Simulation summary

PBE+D3 gives Ce2Cl3Br3 in Pm, No. 6 (ε_[010] = -3.6%, uniaxial) a magnetic moment per atom of 0.25 μ_B/atom.
DFT-LDA gives Al3InN4 in Pm-3m, No. 221 (ε_[110] = -3%, uniaxial) a ρ_calc of 5.649 g cm⁻³, an average distance from each atom to its closest neighbor of 2.080 Å, a smallest first-neighbour distance of indium of 2.080 Å, a first-shell In bond distance (max.) of 2.139 Å and an avg. transverse strain εT of 0.628 %.
DFT (PBEsol) predicts that B2 MnZn in Pm-3m (remark: not the ground state) has a mean density of states in a window of roughly ±0.2 eV centred on EF of 0.519 states/eV per atom, an average band velocity magnitude at EF of 2.821 10⁵ m/s, an electron spin polarization in an energy window around EF of -45.23 % and a maximum site-projected spin moment of 2.758 μ_B. In experiments on Mn0.50Zn0.50 (alloy, β1, CsCl type, Pm-3m), the ordered moment is 3.4 μB (for Mn, canted, total Mn moment, neutron diffraction).
WC predicts that CdZn3S2Se2 in P3m1, No. 156 has a computed Eg of 0.70 eV.
rSCAN predicts that a sheet of FeGaO2I2 (remark: doubtful: it includes the strain energy of another functional's geometry) has a formation energy of -1.18 eV/atom.
DFT (PBEsol) predicts that SnSe2 in I-42d, No. 122 (remark: doubtful) has an average high-frequency dielectric constant of 8.570 and a directionally averaged long-wavelength refractive index of 2.928. When SnSe2 (P-3m1) is measured, the electronic permittivity is 10.7 (in the basal plane) and the refractive index is 3.26 (at 589 nm, middle principal value).
DFT (PBEsol) predicts that Pb2ZrSnO6 in P4/mmm, No. 123 (with the lattice vectors of Ba2ZrSnO6) has a minimum optical phonon frequency ω_min at the Γ point (imaginary modes negative) of -122.2 cm-1.
HSE06 hybrid DFT predicts that Ta2O5 in Cmmm, No. 65 has a computed minimum direct band gap of 4.073 eV. As measured, Ta2O5 (Amm2) has a band gap of 4.0 eV (powder, diffuse reflectance).
DFT-LDA gives YGa2AlN4 in P2/m, No. 10 (remark: doubtful) a hole effective mass (harmonic mean over directions) of 0.606 m₀.
CHGNet 0.3.0 (machine-learned potential) predicts that SrMnF4 in I4/mcm, No. 140 has a maximum phonon frequency at Γ (simulation cell) of 437.4 cm-1.
DFT (PBE) predicts that In6N5Sb in Cm, No. 8 (remark: doubtful) has a mean density of states in a window of roughly ±0.4 eV centred on EF of 0.103 states/eV per atom.
r2SCAN meta-GGA predicts that InGaN2 in P3m1, No. 156 has a CBM effective mass of 0.08 m₀.